{"formula": "Ba₄Mg₅Y(110) surface", "sg": "P4/mmm, tetragonal", "case": "11.6-Å-thick slab", "xc": "r²SCAN", "work function [eV]": 2.55}
{"formula": "hafnium germanate", "sg": "C2/c, monoclinic", "case": "Na substituting for Hf (Na_Hf), 1 out of 4", "xc": "GGA-PBEsol", "remark": "doubtful: it relaxed to a cell whose proportions differ from the given one's by over 8%", "substitution energy [eV]": 12.15}
{"formula": "Ti₂Ta₂Co", "sg": "I4/mmm, tetragonal", "case": "neutral Ti-on-Co antisite (Ti_Co), 25 atoms per supercell", "xc": "GGA-PBEsol", "mean outward shift of the defect site's first shell of neighbours [Å]": 0.086, "largest shift of a host atom [Å]": 0.113}
{"formula": "NpB6", "sg": "P4/mmm", "case": "neutral Np vacancy, 28-atom cell, B-rich", "xc": "HSE", "remark": "doubtful: it includes the strain energy of another functional's geometry", "formation energy [eV]": 0.82}
{"formula": "Cs₃TaO₄(100) surface", "sg": "I4̄2m, tetragonal", "case": "6.1-Å-thick slab", "xc": "r²SCAN", "calculated band gap [eV]": 3.52}
{"formula": "orthorhombic lanthanum tantalate", "xc": "r2SCANh", "calculated widest gap near the Fermi level [eV]": 4.763, "calculated gap between filled and empty levels [eV]": 4.763}
{"formula": "RbH2OF", "sg": "Pnma", "case": "Se substituting for F, 1 in 8", "xc": "AM05", "net spin moment of the cell [μB]": 1, "largest spin moment on one atom [μB]": 0.510}
{"formula": "Y₃Au₄Ga₂(010) surface", "sg": "C2/m, monoclinic", "case": "4.5-Å-thick slab", "xc": "r²SCAN", "work function [eV]": 3.99}
{"formula": "Pt₃AgCu₈", "sg": "Pmmm, orthorhombic", "case": "Zn substituting for Pt (Zn_Pt) (next to 12 Cu), 1 out of 12", "xc": "r²SCAN", "lattice constant a [Å]": 3.627, "lattice constant b [Å]": 3.774, "lattice constant c [Å]": 11.32, "mean distance from the doped site to its 12 nearest neighbours [Å]": 2.587, "change in volume per atom [%]": -0.352}
{"formula": "eta-Ti₄Ni₂O", "case": "Mn substituting for Ni (Mn_Ni), 1 out of 8", "xc": "r2SCAN+rVV10", "density of states within about 0.4 eV of the Fermi level [states/eV per atom]": 0.812, "spin polarisation near the Fermi level [%]": 11.72, "net spin moment of the cell [μB]": 5.036, "largest spin moment on one atom [μB]": 2.779}
{"formula": "In5Ga3TeSe7", "sg": "Pm", "case": "neutral Ga-on-Se antisite (site 4 of 7), 32-atom cell, from the pure elements", "xc": "DFT-LDA", "remark": "doubtful: it includes the strain energy of another functional's geometry", "formation energy [eV]": 2.72}
{"formula": "Ti2HfMoC4", "sg": "C2/m", "xc": "mBEEF", "density of states within about 0.2 eV of the Fermi level [states/eV per atom]": 0.320}
{"formula": "CdCN2", "sg": "R-3m", "case": "V substituting for Cd, 6.25% V", "xc": "HSE12s", "calculated widest gap near the Fermi level [eV]": 2.839, "calculated gap between filled and empty levels [eV]": 2.839, "net spin moment of the cell [μB]": 3, "largest spin moment on one atom [μB]": 2.679}
{"formula": "Al₂PSb(010) surface", "sg": "Pmc2₁, orthorhombic", "case": "14.2-Å-thick slab", "xc": "SCAN+rVV10", "ionization energy [eV]": 4.83}
{"formula": "BaTeI(010) surface", "sg": "Immm, orthorhombic", "case": "6.5-Å-thick slab", "xc": "HSE", "calculated band gap [eV]": 2.79}
{"formula": "SrHf₂N₃", "sg": "Immm, orthorhombic", "case": "neutral Sr vacancy (V_Sr), 30-atom host supercell, chemical potentials taken from the elemental phases", "xc": "r²SCAN", "formation energy [eV]": 1.36}
{"formula": "In₂SnS₅", "sg": "P1, triclinic", "case": "Se substituting for S (Se_S) (site 2 of 5), 1 out of 20", "xc": "BEEF-vdW", "remark": "doubtful: it includes the strain energy of another functional's geometry", "substitution energy [eV]": 0.11}
{"formula": "UFe₂P₂", "sg": "I4/mmm, tetragonal", "xc": "GGA-PBEsol", "lattice constant a [Å]": 3.757, "lattice constant c [Å]": 9.208}
{"formula": "orthorhombic magnesium germanium nitride", "xc": "r2SCAN50", "calculated widest gap near the Fermi level [eV]": 7.066, "calculated gap between filled and empty levels [eV]": 7.066, "expt.": "MgGeN2 (Pna21): band gap = 4.28 eV (film, optical transmittance)"}
{"formula": "Ta₈Ag(100) surface", "sg": "I4/mmm, tetragonal", "case": "9.6-Å-thick slab", "xc": "GGA-PBEsol", "density of states within about 0.2 eV of the Fermi level [states/eV per atom]": 1.043}
{"formula": "Co2GaGe2", "sg": "P-3m1", "case": "(0001) surface, 14.1 Å film", "xc": "r²SCAN", "mean distance to the nearest neighbour [Å]": 2.381, "distance between the film's outermost nuclei [Å]": 12.71, "shortest distance between two atoms [Å]": 2.335}
{"formula": "Li₂YBiTe₄", "sg": "P2/m, monoclinic", "case": "neutral Te self-interstitial (Teᵢ), 32 atoms per supercell", "xc": "TPSSh", "calculated widest gap near the Fermi level [eV]": 1.340, "calculated gap between filled and empty levels [eV]": 1.340}
{"formula": "BaLa₄", "sg": "I4/mmm, tetragonal", "case": "neutral Ba self-interstitial (Baᵢ), 25 atoms per supercell", "xc": "HSE", "density of states within about 0.4 eV of the Fermi level [states/eV per atom]": 1.144}
{"formula": "Cd3Zn2Se5", "sg": "Cm", "xc": "Stillinger-Weber (force field)", "shear modulus (Hill average) [GPa]": 30.49, "Young's modulus (Hill average) [GPa]": 78.02, "Poisson's ratio (Hill average)": 0.280, "longitudinal speed of sound in a polycrystal [km/s]": 4.220, "transverse speed of sound in a polycrystal [km/s]": 2.334, "elastic Debye temperature [K]": 262.7}
{"formula": "NbPd₆Zn", "sg": "P4/mmm, tetragonal", "case": "neutral Zn vacancy (V_Zn), 32-atom host supercell, chemical potentials taken from the elemental phases", "xc": "MACE-MPA-0 (machine-learned potential)", "formation energy [eV]": 2.17}
{"formula": "Zr₂ZnIn(110) surface", "sg": "P4/mmm, tetragonal", "case": "8.6-Å-thick slab", "xc": "HSE", "work function [eV]": 3.81}
{"formula": "Y₂TiPt₃Al₄", "sg": "P4̄m2, tetragonal", "case": "neutral Al-on-Pt antisite (Al_Pt) (8-fold site), 30-atom host supercell, chemical potentials taken from the elemental phases", "xc": "r²SCAN", "formation energy [eV]": 1.50}
{"formula": "Rb2MgClBr3", "sg": "Immm", "case": "(100) surface, 10.0 Å film", "xc": "GGA-PBEsol", "electron affinity [eV]": 2.09}
{"formula": "Li4Ta7Nb5O32", "sg": "P1", "xc": "GGA-PBEsol", "volume [Å³ per atom]": 11.4}
{"formula": "ZrTiCoGe", "sg": "Pmc21", "xc": "r²SCAN", "formation energy [eV per atom]": -0.52}
{"formula": "Mn₂ZnC(112̄0) surface", "sg": "R3m, rhombohedral", "case": "4.2-Å-thick slab", "xc": "HSE", "calculated band gap [eV]": 0.00}
{"formula": "Fe₃Pt₂Ni₅", "sg": "P4/mmm, tetragonal", "case": "Co substituting for Ni (Co_Ni) (site 2 of 3), x_Co = 10%", "xc": "r²SCAN", "density of states within about 0.4 eV of the Fermi level [states/eV per atom]": 0.891, "spin polarisation near the Fermi level [%]": -59.63, "net spin moment of the cell [μB]": 26.79, "largest spin moment on one atom [μB]": 3.010}